full-Heusler Co<sub>2</sub>MnSn / DFT (r2SCAN) / net magnetic moment μ: 1.30 μB/atom; vs experiment: saturation moment per atom = 1.27 μB (saturation magnetisation)
K<sub>10</sub>Co<sub>4</sub>O<sub>9</sub> (P1, no. 1) / derived from the RPA on the spins' coupling (on r2SCAN+U's orbitals) / abs(E<sub>FM</sub> − E(lowest non-FM order)) in the RPA: 45 meV per magnetic atom